Calculated properties

Task: estimate the HISS result for the (110) surface of W4Pt5Cu [P4/mmm] (7.7 Å film) (remark: doubtful: it includes the strain energy of another functional's geometry).
Answer: surface energy 2.9 J/m²

Q: What does HSE06+D3(BJ) give for a substitutional sodium impurity at the selenium site in beta-GaSe (1 in every 16 substituted) (remark: doubtful: it includes the strain energy of another functional's geometry)?
A: The substitution energy is 2.2 eV.

Q: What does EAM (force field) give for the (001) surface of Zr2Ni7 [C2/m] (11.9 Å film)?
A: The surface energy is 2.0 J/m².

Task: estimate the HSE06 result for a neutral vacancy on the arsenic sublattice (site 1 of 3) in monoclinic Ga3B3NAs5 [P2, no. 3] (24-atom cell, chemical potentials of the pure elements).
Answer: formation energy 1.0 eV

Task: estimate the LDA result for a neutral vacancy on the nitrogen sublattice in cubic ZrN (supercell size: 32 atoms).
Answer: density of states within about 0.4 eV of the Fermi level 0.355 states/eV per atom

Task: estimate the HSE06 result for a substitutional manganese impurity at the cobalt site in orthorhombic TiTaRuCo [Pmmm, no. 47] (1 in every 8 substituted).
Answer: density of states within about 0.4 eV of the Fermi level 0.287 states/eV per atom, spin polarisation near the Fermi level 40.32 %, net spin moment of the cell 12.83 μB and largest spin moment on one atom 1.853 μB

Task: estimate the HSE06 result for a neutral vacancy on the calcium sublattice (next to 6 Ca, 2 Sn and 6 Zn) in orthorhombic Ca6Zn5Sn [Immm, no. 71] (supercell size: 24 atoms).
Answer: density of states within about 0.4 eV of the Fermi level 0.460 states/eV per atom

Q: What does LDA give for Mo substituting for Ta (site 3 of 3) in Ta6TiC7 [R-3m] (5.56% Mo)?
A: The density of states within about 0.4 eV of the Fermi level is 0.326 states/eV per atom.

Q: What does r2SCAN+SOC give for the (1 1 1) facet of Cu3Au-type MgPt3 (t_film = 11.3 Å)?
A: The work function is 4.9 eV.

Task: estimate the HISS result for monoclinic Ga3AlSeTe5 [Cm, no. 8].
Answer: computed band gap 1.5 eV

Q: What does LDA give for tetragonal AuIn2 [I4/mcm, no. 140]?
A: The volume is 21 Å³ per atom.
In the lab, AuIn2 (Fm-3m) shows a volume of 22.91 Å³/atom (diffraction).

Q: What does r2SCAN+rVV10 give for Cr substituting for Ge in thortveitite-type Sc2Ge2O7 [C2/m] (1 in 6)?
A: The net spin moment of the cell is 2 μB and the largest spin moment on one atom is 1.624 μB.

Q: What does HSE06 give for monoclinic Zn3Hg3Se4Te2 [Cm, no. 8] (remark: doubtful: it includes the strain energy of another functional's geometry)?
A: The energy of mixing from Hg3Se2Te and Zn3Se2Te in the P31m structure is 18.06 meV/atom.

Q: What does HSE06 give for the (0 1 0) facet of orthorhombic AgIn2SbTe2 [Cmc21, no. 36] (t_film = 11.8 Å)?
A: The computed smallest direct gap is 1.273 eV.

Q: What does optB88-vdW give for a neutral vacancy on the rhenium sublattice in triclinic ZrReSe4 [P-1, no. 2] (supercell size: 36 atoms)?
A: The density of states within about 0.4 eV of the Fermi level is 0.468 states/eV per atom.

Q: What does r²SCAN give for a neutral Ni vacancy in Y2CoNiB2N2 [P-4m2] (32-atom cell)?
A: The density of states within about 0.4 eV of the Fermi level is 0.323 states/eV per atom.

Task: estimate the SG4 result for cubic Sc6In2O [Fm-3m, no. 225].
Answer: computed band gap 0.0 eV

Task: estimate the HSE06 result for the (1 0 0) facet of tetragonal Hf4VN4 [I4/m, no. 87] (t_film = 10.3 Å).
Answer: work function 2.4 eV

Q: What does PBEsol+D3(BJ)+SOC give for monoclinic In2Po5 [C2/m, no. 12]?
A: The computed band gap is 0.0 eV.

Task: estimate the PET-MAD-S 1.6 (machine-learned potential) result for monoclinic Nb3VN5 [Cm, no. 8].
Answer: volume 11 Å³ per atom

Q: What does r²SCAN give for a substitutional hafnium impurity at the scandium site in rhombohedral LaScB2O6 [R-3, no. 148] (1 in every 4 substituted)?
A: The lattice constant a is 5.000 Å, the lattice constant c is 16.55 Å, the mean distance from the doped site to its 6 nearest neighbours is 2.097 Å and the change in volume per atom is 1.112 %.

Task: estimate the PET-MAD-S 1.6 (machine-learned potential) result for trigonal RaCd2P2 [P-3m1, no. 164].
Answer: shear modulus (Hill average) 24.36 GPa, Young's modulus (Hill average) 62.77 GPa, elastic constant C11 85.19 GPa, elastic constant C12 30.72 GPa, elastic constant C13 25.99 GPa and elastic constant C33 112.0 GPa

Q: What does r²SCAN give for the (0 0 1) facet of monoclinic ScGa2AlO6 [C2/c, no. 15] (t_film = 7.7 Å)?
A: The surface energy is 1.6 J/m².

Task: estimate the HSE06 result for orthorhombic BaSr8MgLa2 [Imm2, no. 44].
Answer: density of states within about 0.4 eV of the Fermi level 1.286 states/eV per atom